First-principles data

compound	space group	system	theory	volume [Å³/atom]	observed
Cu3Ge	Pm-3m	-	r²SCAN	12.4	-
Rb2InGe4As7	Cm	no spin	r²SCAN	29.2	-
Rh7Ge	Fm-3m	-	r²SCAN	13.8	-
tetragonal double perovskite Sr2CaWO6	-	-	r2SCAN+rVV10	13.7	Sr2CaWO6 (P21/c): volume = 13.84 Å³/atom (293 K, diffraction)
orthorhombic perovskite yttrium indium oxide	-	-	r²SCAN	12.9	YInO3 (P63cm): volume = 13.86 Å³/atom (diffraction)
Ga18O19(AsO4)5(NO3)	P1	-	r2SCANh	11.2	-
YZr5N4	C2/m	-	PBEsol	14.8	-
Al2SiTe	I-42d	-	HSE06+D3	25.3	-
Ti2AlSi3	Amm2	-	r2SCAN+rVV10	14.4	-
Ca7PtSn4Se16	P-1	-	HSEsol	27.4	-
CuMnTe4	P2/m	-	r2SCAN+rVV10	26.1	-
Sr3In11	Immm	-	r2SCAN+rVV10	27.9	volume = 28.10 Å³/atom (170 K, diffraction)
BaSiO3	P-1	-	r²SCAN	16.2	-
HfZr2N4	Pnma	-	r²SCAN	11.7	-
Sr8Zr7RuO24	P-1	-	r2SCAN0	13.5	-
ZnIn2TeS3	P2/m	-	r2SCAN+rVV10	25.4	-
Li2ZnSiS4	Pna21	-	r²SCAN	19.4	-
CaMo2O4	Pnma	-	r2SCAN+U	11.9	-
Pt7Au	Fm-3m	-	r²SCAN	15.5	-
quaternary Heusler MnCoNiSn	-	-	r2SCAN+rVV10	13.6	-
rock-salt scandium bismuthide	Fm-3m	-	r²SCAN	27.1	-
MgAg8Cd3In4	Pm-3m	-	r²SCAN	19.2	-
Li7Sr3	P4/mbm	no spin	r2SCAN+rVV10	31.8	-
AlB2-type VB2	P6/mmm	-	PBEsol	7.7	volume = 7.93 Å³/atom (295 K, diffraction)
Mg3ZnS4	P-43m	-	HSE06	22.0	-
Ba3Sc2F12	P4/mbm	-	r2SCAN+rVV10	14.5	-
CuTi4V7O28	P1	-	r²SCAN	15.7	-
CoIrBe2	Fm-3m	-	r²SCAN	10.0	-
Ac2Au2Pb	P4/mbm	-	r²SCAN	29.8	-
Tb3OsSi3	C2/m	-	r²SCAN	20.4	-
Ni5Pd2	Ibam	-	r²SCAN	12.2	-
HgZn2Te3	Cc	-	r2SCAN+rVV10	30.2	-